Calculated properties

| compound | symmetry | case | experiment | functional | remark | result |
|---|---|---|---|---|---|---|
| europium platinum chloride EuPtCl4 | Pbcn | - | - | PBE+U | - | maximum atom-resolved spin moment 6.740 μ_B |
| Ga2SiTe | P3m1 | - | - | HSE06 | - | theoretical band gap Eg 0.22 eV |
| layered hexagonal AlN | P63/mmc | -1.2% uniaxial strain along [0001] | unstrained AlN (P63mc): electronic permittivity = 4.6, refractive index = 2.11 (at 1550 nm, 300 K) | PBE | - | lowest ω_opt(Γ) (< 0 if imaginary) 281.9 cm^-1; average high-frequency dielectric constant 4.647; zero-frequency electronic refractive index (directional average) 2.156 |
| intermetallic Co2Pd | P-3m1 | -1.5% (0001) biaxial strain | - | LDA | - | a 2.525 Å; unit-cell parameter c 6.205 Å; volumetric mass density 10.87 g cm⁻³; average distance from each atom to its closest neighbor 2.418 Å; min. Pd–1NN distance 2.525 Å; longest Pd–neighbour distance in the first coordination sphere 2.615 Å |
| Ge2Si3C5 | P3m1 | - | - | HSE06@PBE | - | theoretical min. direct gap 4.245 eV |
| PtNi2TeO6 | R3 | -1.6% uniaxial strain along [11-20] | - | PBE | - | net magnetization 0.40 μ_B/atom |
| cubic PbHfO3 | - | - | PbHfO3 (Pbam): volume = 14.12 Å³/atom (diffraction) | SevenNet-l3i5 (machine-learned potential) | - | atomic volume 14.4 Å³/atom |
| ordered W0.5Mo0.5Ge0.75Si1.25 | Pm | +1% [010] uniaxial strain | - | PBEsol | - | a 4.585 Å; cell length b 4.630 Å; unit-cell parameter c 7.934 Å; volumetric mass density 9.049 g cm⁻³; average distance from each atom to its closest neighbor 2.600 Å; min. W–1NN distance 2.593 Å |
| TaInPBr | - | 2D form, keeping the TaInPI lattice | - | PBE | doubtful | work function Φ 3.71 eV |
| rocksalt TiN | - | -1.5% (001) biaxial strain | - | PBE | - | lowest ω_opt(Γ) (< 0 if imaginary) 491.5 cm^-1 |
| PbSrTi2O6 | P4/mmm | - | - | SCAN | - | theoretical min. direct gap 2.449 eV |
| FeCoNi2 | Pmmm | - | - | PBEsol | not the ground state | atomic volume 10.5 Å³/atom |
| zinc vanadium oxide Zn2V3O8 | P31c | - | - | r2SCAN | - | net magnetization 0.23 μ_B/atom |
| Ni4GeSi3 | Pm | - | - | MACE-MPA-0 (machine-learned potential) | - | arithmetic mean of the Voigt and Reuss shear moduli 70.27 GPa; Hill-averaged Young's modulus 183.4 GPa |
| ordered Sc0.75Al0.25N | R-3m | - | - | SevenNet-0 (machine-learned potential) | - | atomic volume 10.7 Å³/atom |
| Y2PTe2S | P-3m1 | at 8 GPa | - | r2SCAN | - | atomic volume 22.3 Å³/atom |
| LaCo2B2 | I4/mmm | +0.8% biaxial strain in the (001) plane | - | r2SCAN | - | (001) out-of-plane strain -0.624 % |
| Sn2S3Se | P3m1 | - | - | rev-vdW-DF2 | - | atomic volume 22.8 Å³/atom |
| vanadium nickel silicide VNiSi | F-43m | - | - | SevenNet-l3i5 (machine-learned potential) | - | lowest ω_opt(Γ) (< 0 if imaginary) 283.0 cm^-1 |
| hcp Ir | P63/mmc | -3% (0001) biaxial strain | unstrained Ir (Fm-3m): volume = 14.15 Å³/atom (diffraction) | GFN1-xTB (tight binding) | - | atomic volume 15.0 Å³/atom |
| cubic CdF2 | - | - | smallest direct gap = 8.7 eV | GW (G₀W₀@PBE) | - | theoretical min. direct gap 6.118 eV |
| PbNdZnTaO6 | F-43m | - | - | B3LYP | - | theoretical band gap Eg 0.56 eV |
| VSiC2 | P3m1 | -0.8% (0001) biaxial strain | - | PET-OMAD-S (machine-learned potential) | - | atomic volume 10.7 Å³/atom |
| cuprite-structure Ag2O | - | - | volume = 17.50 Å³/atom (diffraction) | r2SCAN | - | atomic volume 17.9 Å³/atom |
| AlAsO4 | I-4 | - | AlAsO4 (P3121): formation enthalpy = -1431.1 kJ/mol (298.15 K) | r2SCAN | - | E_form -2.17 eV per atom |
| barium indium niobium oxide Ba2InNbO6 | Amm2 | - | - | PBE | - | electron band mass 2.43 m_0 |
| GeSi2N4 | Imma | +1.2% uniaxial strain along [100] | - | CHGNet 0.3.0 (machine-learned potential) | - | strain energy 1.250 meV per atom; uniaxial stress (tension positive) 3.830 GPa |
| BeHg2S2Se | P3m1 | - | - | MACE-MPA-0 (machine-learned potential) | - | arithmetic mean of the Voigt and Reuss shear moduli 13.86 GPa; Hill-averaged Young's modulus 38.17 GPa; elastic tensor component C11 61.75 GPa; elastic tensor component C12 38.45 GPa; elastic tensor component C13 39.25 GPa; elastic tensor component C33 132.0 GPa |
| intermetallic AgCuRu | P3m1 | - | - | PBEsol | - | E_form 0.34 eV per atom |
| WMoS3O | P1 | - | - | CHGNet 0.3.0 (machine-learned potential) | - | atomic volume 17.3 Å³/atom |
| BePb4SSe4 | I4mm | - | - | B3LYP | - | theoretical min. direct gap 1.688 eV |
| ordered Ta0.25Nb0.75N | Pmm2 | +3% (001) biaxial strain | - | PBEsol | - | strain energy 42.73 meV per atom; average in-plane stress (tensile positive) 20.78 GPa |